Task: estimate the r²SCAN result for Co6 Ge3 Si3 Zr1 (space group No. 187).
Answer: volume per atom 12.4 Å³/atom

Q: What does GFN1-xTB (tight binding) give for Pb6 S1 Se2 Te3 (space group No. 12)?
A: The volume per atom is 27.4 Å³/atom.

Q: What does PBE give for Pb1 Se1 Te1 Zn1 (space group No. 156)?
A: The volume per atom is 34.2 Å³/atom.

Q: What does PBEsol give for As3 B1 In2 (space group No. 156)?
A: The volume per atom is 23.2 Å³/atom.

Q: What does PBEsol give for Ag1 As1 Be1 (space group No. 194)?
A: The volume per atom is 15.8 Å³/atom.

Q: What does PBEsol give for Al1 Co1 Cu1 Ti1 (space group No. 99)?
A: The volume per atom is 12.7 Å³/atom.

Task: estimate the r2SCAN+rVV10 result for bcc iron (space group No. 229).
Answer: volume per atom 11.6 Å³/atom
When Fe (Im-3m) is measured, the volume is 11.70 Å³/atom (8 K, diffraction).

Q: What does r²SCAN give for ordered Ta$_{0.5}$Nb$_{0.5}$As (space group No. 166)?
A: The volume per atom is 18.1 Å³/atom.

Q: What does PBEsol give for Cu2 In1 (space group No. 164)?
A: The volume per atom is 15.3 Å³/atom.

Task: estimate the rSCAN result for ordered PbS$_{0.8}$Se$_{0.2}$ (space group No. 139).
Answer: volume per atom 27.0 Å³/atom

Task: estimate the PET-MAD-S 1.6 (machine-learned potential) result for Cd2SSe (space group P3m1) (P3m1 order with 25% unlike pairs).
Answer: volume per atom 27.0 Å³/atom

Q: What does PBE+D3(BJ) give for Mo3 Re1 S8 (space group No. 187) (at 2 GPa)?
A: The volume per atom is 16.5 Å³/atom.

Task: estimate the SevenNet-l3i5 (machine-learned potential) result for Al2 B1 Ga1 P4 (space group No. 8).
Answer: volume per atom 18.0 Å³/atom

Task: estimate the PBEsol result for Al1 O3 V1 (space group No. 221).
Answer: volume per atom 9.2 Å³/atom

Task: estimate the GFN1-xTB (tight binding) result for ordered Ga$_{0.75}$Al$_{0.25}$N (space group No. 156) ((10$\bar{1}$0)-plane biaxial strain: +1%).
Answer: volume per atom 13.0 Å³/atom

Task: estimate the PBEsol result for ordered PdGe$_{0.25}$Si$_{0.75}$ (space group No. 6) ((001)-plane biaxial strain: +2.4%).
Answer: volume per atom 15.2 Å³/atom

Q: What does PBE give for Fe6 Se8 Sm1 (space group No. 148)?
A: The volume per atom is 18.2 Å³/atom.

Q: What does PBEsol give for wurtzite indium phosphide (space group No. 186)?
A: The volume per atom is 25.4 Å³/atom.
Experimentally, InP (F-43m) has a volume of 25.41 Å³/atom (diffraction).

Task: estimate the PBE result for In3AlP3As (space group Pm).
Answer: volume per atom 25.6 Å³/atom

Task: estimate the optB88-vdW result for Mo1 N3 Ta1 W1 (space group No. 146) ((0001)-plane biaxial strain: -0.75%).
Answer: volume per atom 10.4 Å³/atom

Task: estimate the PET-OMat-S (machine-learned potential) result for Co3 Fe1 Ni3 Pt1 (space group No. 99).
Answer: volume per atom 11.6 Å³/atom

Q: What does PET-OMat-S+D3(BJ) (machine-learned potential) give for bismuth bromide (space group No. 182)?
A: The volume per atom is 33.4 Å³/atom.
Measurements on BiBr3 (C2/m) find a volume of 36.37 Å³/atom (diffraction).

Q: What does optB86b-vdW give for Nb1 S4 W1 (space group No. 187)?
A: The volume per atom is 18.7 Å³/atom.

Task: estimate the MACE-MPA-0 (machine-learned potential) result for Cr2 Mo1 N3 (space group No. 71).
Answer: volume per atom 9.1 Å³/atom